According to HSE, FeLa2MnO6 (No. 123) (at 5 GPa) (remark: doubtful) has a net spin moment of 0.87 Bohr magnetons per atom.

At the LDA level, Cu2ZnO4 (I41/amd) shows a mean atomic volume of 10.4 Å³/atom.

According to LDA, MoN4Ti2Zr (No. 160) has a theoretical energy gap of 0.00 eV.

At the LDA level, Mg2SSe (No. 46) shows a mean atomic volume of 24.1 Å³/atom.

At the mBJ level, Al4As3Sb (R3m) (+2.4% biaxial strain in the (10-10) plane) shows a theoretical E_g^dir of 1.088 eV.

According to GGA-PBE, cubic CsPbF3 (Pm-3m) (+1% biaxial strain in the (001) plane) has a mean atomic volume of 23.8 Å³/atom. As measured, unstrained CsPbF3 (Pm-3m) has a volume of 22.12 Å³/atom (diffraction).

According to SevenNet-l3i5 (machine-learned potential), a nanosheet of BiNbSe4 (+0.75% uniaxial strain in its plane, at right angles to a shortest lattice vector) has an energy relative to the unstrained structure of 0.289 meV per atom and a uniaxial membrane stress (negative in compression) of 0.276 N/m.

According to PBE+D3(BJ), S4SbV (No. 156) has a net spin moment of 0.17 Bohr magnetons per atom.

According to HSE06@PBE, Ge5STe4 (No. 8) (+2.4% biaxial strain in the (001) plane, other dimensions held) has a theoretical E_g^dir of 1.061 eV.

At the GGA-PBE level, γ-CMo (No. 187) shows a mean atomic volume of 10.4 Å³/atom.

At the GGA-PBE level, Pd (No. 225) shows a density of 11.51 g/cm^3, a mean nearest-neighbor separation of 2.790 Å, a unit-cell edge length a of 3.945 Å and an avg. NN distance at the Pd site (12 neighbors) of 2.790 Å. Experiment gives it a density of 12 g/cm³ (at STP) and a = 3.891 Å.

According to GGA-PBE, D03 Fe3Ga (on the lattice of Fe3Si) has a lowest q = 0 optical phonon frequency ν_opt (minus sign if imaginary) of 236.1 cm-1.

At the GGA-PBE level, Al2GaInO6 (No. 146) (remark: without LO-TO splitting) shows a highest phonon wavenumber at q = 0 (without LO–TO splitting) of 658 cm-1.

At the r²SCAN level, As2Mg3P2Sb2 (No. 35) shows a mean atomic volume of 26.7 Å³/atom.

At the GGA-PBE level, hexagonal NW (No. 187) (+1.5% uniaxial strain along [11-20], other dimensions held) (remark: without LO-TO splitting) shows a highest phonon wavenumber at q = 0 (without LO–TO splitting) of 451 cm-1.

According to GGA-PBEsol, Cr2MnS4 (No. 12) (+1.2% uniaxial strain along [010]) has a mean atomic volume of 15.9 Å³/atom. When unstrained Cr2MnS4 (Fd-3m) is measured, the volume is 18.45 Å³/atom (diffraction).

According to r2SCAN+rVV10, C2SiW (No. 160) (remark: doubtful: it includes the strain energy of another functional's geometry) has a formation enthalpy of 0.27 eV/atom.

At the LDA level, wurtzite GaSb (P63mc) (remark: without LO-TO splitting) shows a highest phonon wavenumber at q = 0 (without LO–TO splitting) of 230 cm-1. As measured, GaSb (zinc blende, F-43m) has a highest zone-centre phonon of 225.6 cm⁻¹ (Raman scattering).

At the GGA-PBE level, tetragonal CsO2 (I4/mmm) (at 1 GPa) shows a ρ_0λ within the basal plane of 23.52 10⁻¹⁶ Ω m² and a ρ_0 × λ (∥ c) of 8.324 10⁻¹⁶ Ω m².

According to GGA-PBE, β-N4Si3 (started as P63/m) has a lowest q = 0 optical phonon frequency ν_opt (minus sign if imaginary) of 176.8 cm-1 and a mean clamped-ion dielectric constant of 4.267. Experiment gives it an electronic permittivity of 4.

According to HSE, a nanosheet of Br4LiSb has an ionization energy of 7.09 eV.

At the optB88-vdW level, LiF (Fm-3m) shows a theoretical energy gap of 9.16 eV. In experiments on it, the band gap is 14.2 eV (bulk).

At the PBE+D3(BJ) level, MoReS4 (No. 187) shows a mean atomic volume of 16.9 Å³/atom.

At the vdW-DF2 level, ClNbSb (No. 156) shows a density of states within about 0.2 eV of the Fermi energy of 0.750 states/eV per atom and an average Fermi velocity of 3.394 10⁵ m/s.

At the HSE06@PBE level, a sheet of MoTe2 shows a theoretical energy gap of 1.67 eV.

According to PET-OMat-S (machine-learned potential), LiBeBi (P4/nmm) has a G_VRH of 15.74 GPa, a VRH Young's modulus of 41.11 GPa, a c11 of 77.69 GPa, a c12 of 21.23 GPa, a c13 of 19.05 GPa and a c33 of 50.64 GPa.

At the GFN1-xTB (tight binding) level, Mo4Se7Te (No. 8) (-1% uniaxial strain along [001]) shows an electron effective mass m* of 0.86 m0.

At the LDA level, Co2RhRu (No. 156) (+0.75% biaxial strain in the (0001) plane) shows a net spin moment of 0.67 Bohr magnetons per atom.

According to HSE, Ba3O9Ti2Zr (No. 164) has a theoretical E_g^dir of 3.807 eV.

At the PBE+D3 level, BiKMg (No. 129) (remark: without LO-TO splitting) shows a highest phonon wavenumber at q = 0 (without LO–TO splitting) of 260 cm-1.

At the revPBE level, AsGa3Sb2 (No. 44) (+1.8% shear strain between [010] and [001]) (remark: doubtful: the gap is so narrow that the bands may be crossed or inverted) shows a theoretical energy gap of 0.02 eV.

At the optB88-vdW level, HfO8Ti3 (No. 65) (+1.5% biaxial strain in the (100) plane) (remark: doubtful) shows an electron effective mass m* of 1.10 m0.